- tetragonal Mg7NiO8 (P4/mmm), neutral magnesium vacancy (site 1 of 4), 32-atom host supercell: PBEsol+DMFT largest lasting moment of a d shell in the paramagnet 0.882 μB, largest instantaneous moment of a d shell 1.478 μB
- trigonal Nb2VS6 (P-31m): r2SCAN+D3(BJ) net moment 0.25 μB per atom
- monoclinic LiLa2RuO6 (C2/m): AM05 (remark: not the ground state) largest spin moment on one atom 1.884 μB [observed: LiLa2RuO6 (P21/c): ordered moment = 2.2 μB (powder, for Ru, neutron diffraction)]
- trigonal Ta2WMoN4 (P3m1), neutral antisite tungsten on the tantalum sublattice (site 2 of 2), 32 atoms per supercell, pure elements as reference: r2SCAN+rVV10 (remark: doubtful: it includes the strain energy of another functional's geometry) defect formation energy 1.50 eV
- rhombohedral Fe2Co3 (R-3m), (10-11)-oriented surface, slab thickness = 8.5 Å: LDA (remark: not the ground state) density of states within about 0.2 eV of the Fermi level 1.236 states/eV per atom, spin polarisation near the Fermi level -44.47 %, largest spin moment on one atom 2.890 μB
- ZrNiAl (P-62m), (10-10) surface, 5.9 Å film: GGA-PBEsol surface energy 2.33 J/m²
- trigonal Nb6Si3S3Te2Se (P31m): r2SCAN+D3(BJ) density of states within about 0.4 eV of the Fermi level 0.370 states/eV per atom, energy of mixing from Nb2SiSTe and Nb2SiSSe in the P3m1 structure 0.376 meV/atom
- monoclinic gold (C2/m), (110)-oriented surface, slab thickness = 9.9 Å: LDA computed band gap 0.00 eV [observed: bulk Au (Fm-3m): band gap = 0 eV (a metal, no gap)]
- orthorhombic PdSnS (Pca21), neutral interstitial tin, 24-atom host supercell: MS0 computed gap between filled and empty levels 0.000 eV
- SiN2 (Pa-3), (001) surface, 11.1 Å film: GGA-PBEsol share of 589 nm light that the free film absorbs 0.000 %, share of 193 nm light that the free film absorbs 14.05 %
- tetragonal strontium titanate (I4/mcm), molybdenum dopant on a strontium site, 1 of 8 replaced: r2SCAN+rVV10 substitution energy 7.97 eV
- orthorhombic gallium tantalate (Pna21), (010)-oriented surface, slab thickness = 4.6 Å: r²SCAN ionization potential 8.37 eV